With HSE06@PBE, we obtain for GaAlN<sub>2</sub> in No. 156 (ε_[1-100] = -1%, uniaxial) a calculated smallest direct gap of 3.854 eV.

With DFT-PBEsol, we obtain for Cs<sub>2</sub>SnGeBr<sub>6</sub> in No. 83 (under biaxial strain of +1.6% in the (100) plane) (remark: doubtful: the gap is so narrow that the bands may be inverted) an electron effective mass of 0.08 m₀.

With optB88-vdW, we obtain for WMoTe<sub>4</sub> in No. 187 an electron effective mass of 0.82 m₀.

With PBE+U, we obtain for Eu2WB2 in P42/mnm a cell volume per atom of 20.9 Å^3/atom.

Calculations on zinc-blende GaAs in F-43m (-1% biaxial strain in the (110) plane) with DFT-PBEsol yield a lowest zone-center optical phonon frequency (negative if imaginary) of 265.8 cm-1.

Calculations on D022 tantalum trialuminide in No. 139 with rev-vdW-DF2 yield a density of states within about 0.2 eV of the Fermi energy of 0.155 states/eV per atom and a Fermi-surface average of v<sub>F</sub> of 3.398 10⁵ m/s.

In experiments on BN (cubic, F-43m), the electronic permittivity is 4.5 (300 K). In experiments on BN (hexagonal layered (hBN), P63/mmc), the size of the birefringence is 0.9 (single crystal, at 250 nm, optically negative, imaging spectroscopic ellipsometry). In experiments on BN (phase not stated), the refractive index is 2.117 (at 589 nm, 4-coordinate polymorph). Calculations on w-BN in P63mc with DFT-PBEsol yield a lowest zone-center optical phonon frequency (negative if imaginary) of 469.6 cm-1, a mean electronic dielectric constant ε<sub>∞</sub> of 4.577, a directionally averaged long-wavelength refractive index of 2.139 and an extraordinary minus ordinary refractive index of 0.037.

With SevenNet-l3i5 (machine-learned potential), we obtain for Sc3Tl in Pm-3m (remark: without LO-TO splitting) an ω<sub>max</sub>(Γ) of 200 cm-1.